CeRuSi3 (I4mm): theory against experiment

Lattice constant c. Measurements give 9.92 Å (tetragonal BaNiSn3 type, powder X-ray diffraction). Calculations give 9.945 Å with DFT (r2SCAN).

Band gap. Measurements give 0 eV (a metal, no gap). Calculations give 0.00 eV with hybrid DFT (HSE06), 0.00 eV with DFT (r2SCAN), 0.00 eV with v2-sregTM, 0.00 eV with DFT (PBEsol) and 0.00 eV with r²SCAN+SOC.

Lattice constant a. Experiment gives 4.216 Å (single crystal, 300 K, single-crystal X-ray diffraction). Calculations give 4.173 Å with DFT (r2SCAN).